| Compound | Space group | System | Method | Remark | Result | experiment |
|---|---|---|---|---|---|---|
| Ga2NP | Pmn21, #31 | - | DFT-PBEsol | without LO-TO splitting | top optical phonon 566 cm-1 | - |
| WCu | R-3m, #166 | - | DFT-r2SCAN | doubtful: it includes the strain energy of another functional's geometry | energy of formation 0.47 eV/atom | - |
| Pt3Ag3SnSb | Pmm2, #25 | - | DFT-PBEsol | - | volume 17.4 Å³/atom | - |
| Zr3Sn3N8 | R3m, #160 | on the lattice of Zr3Ge3N8 | HSE06@PBE | - | calculated band gap 1.57 eV | - |
| Co3PtSi4 | R3, #146 | - | PET-OMat-S (machine-learned potential) | - | elastic constant C44 70.99 GPa; Poisson's ratio (Hill average) 0.337; longitudinal speed of sound in a polycrystal 6.009 km/s; transverse speed of sound in a polycrystal 2.978 km/s; elastic Debye temperature 437.0 K | - |
| Ru4HgPb | P-6m2, #187 | - | MACE-MPA-0 (machine-learned potential) | - | volume 16.5 Å³/atom | - |
| CaF2 | Fm-3m | - | SCAN | - | volume 13.3 Å³/atom | volume = 13.59 Å³/atom (298 K, diffraction) |
| MgNd2Cu2 | P4/mbm, #127 | -2.4% biaxial strain in the (001) plane, other dimensions held | MACE-MPA-0 (machine-learned potential) | - | energy relative to the unstrained cell 10.09 meV/atom; mean in-plane stress, positive in tension -2.952 GPa | - |
| InFe3Ga2O9 | Cmcm, #63 | - | DFT-r2SCAN | - | largest spin moment on one atom 4.010 μB | - |
| Ta3Ga2 | P4/mbm, #127 | - | PET-MAD-S 1.6 (machine-learned potential) | - | volume 16.5 Å³/atom | - |
| Li2CoCl4 | Cmmm, #65 | +1.6% uniaxial strain along [100], other dimensions held | LDA+U | - | calculated band gap 2.25 eV | - |
| α-silicon nitride | P31c, #159 | +0.8% biaxial strain in the (10-10) plane | DFT-PBE | - | lattice constant c 5.705 Å; density 3.084 g/cm³; mean distance to the nearest neighbour 1.745 Å; shortest distance from N to its first shell of neighbours 1.739 Å; longest distance from N to its first shell of neighbours 1.769 Å; strain normal to the (10-10) plane -0.521 % | unstrained Si3N4 (P31c): a = 7.752, c = 5.619 Å; unstrained Si3N4 (α, P31c): density = 3.2 g/cm³ (ceramic, hot pressed) |
| SnGe3Te4 | Pm, #6 | -3% biaxial strain in the (001) plane, other dimensions held | vdW-DF | - | calculated band gap 0.00 eV | - |
| TaRu2Ag | Fm-3m, #225 | - | DFT-PBE | without LO-TO splitting | top optical phonon 202 cm-1 | - |
| BiTaTe4 | P-6m2, #187 | - | rev-vdW-DF2 | - | energy of formation -0.07 eV/atom | - |
| L12 Ni3Ge | - | - | DFT (LDA) | without LO-TO splitting | top optical phonon 308 cm-1 | - |
| Cd4SSe2Te | Cm, #8 | - | PET-MAD-S 1.6 (machine-learned potential) | - | shear modulus (Hill average) 14.48 GPa; Young's modulus (Hill average) 39.40 GPa; Poisson's ratio (Hill average) 0.360; longitudinal speed of sound in a polycrystal 3.499 km/s; transverse speed of sound in a polycrystal 1.635 km/s; elastic Debye temperature 177.6 K | - |
| BaGa2H2 | P-3m1, #164 | +3% uniaxial strain along [0001], other dimensions held | DFT-r2SCAN | - | lowest optical phonon at the zone centre (negative if imaginary) 90.63 cm⁻¹ | - |
| TiSi2C3 | Cmc21, #36 | - | DFT-PBEsol | - | energy of formation -0.15 eV/atom | - |
| Sc3InAl2N6 | Cm, #8 | - | r²SCAN+D3(BJ) | doubtful: it includes the strain energy of another functional's geometry | energy of formation -1.53 eV/atom | - |
| iron(II) telluride (FeTe) | Fm-3m, #225 | - | DFT-PBE | not the ground state | density of states within about 0.2 eV of the Fermi level 2.165 states/eV per atom; mean Fermi velocity 2.227 10⁵ m/s; spin polarisation near the Fermi level -76.06 %; largest spin moment on one atom 2.478 μB | FeTe (P4/nmm): ordered moment = 2 μB (for Fe, approximate, slightly off-stoichiometric) |
| CrAl3O6 | R3, #146 | at 6 GPa | DFT-PBE | doubtful | hole mass (harmonic mean over directions) 5.762 m_e | - |
| PbMgSeTe | P3m1, #156 | - | DFT-r2SCAN | - | energy of formation -0.77 eV/atom | - |
| MnFeCo | I4mm, #107 | - | DFT-PBEsol | doubtful | net moment 0.31 μB/atom | - |